TaTeI3 (space group C2/m) by r2SCAN+D4 -> atomic volume 36.0 Å^3/atom
ScCuSn (space group F-43m) by GGA-PBE -> atomic volume 20.2 Å^3/atom
K2PbCl6 (space group P21/c) by HSEsol -> atomic volume 29.4 Å^3/atom
KCrBr3 (space group Pnma) by r2SCAN+rVV10 -> atomic volume 27.5 Å^3/atom
Rb2MgPb4 (space group Cmc21) by GGA-PBE -> atomic volume 44.3 Å^3/atom
LiBC2O6 (space group I-42d) by HSE -> atomic volume 10.2 Å^3/atom
M'-type lutetium tantalate by r2SCANh -> atomic volume 11.8 Å^3/atom [experimental value: volume = 11.92 Å³/atom (diffraction)]
Hf6SiAs2 (space group P-6) by r²SCAN -> atomic volume 19.0 Å^3/atom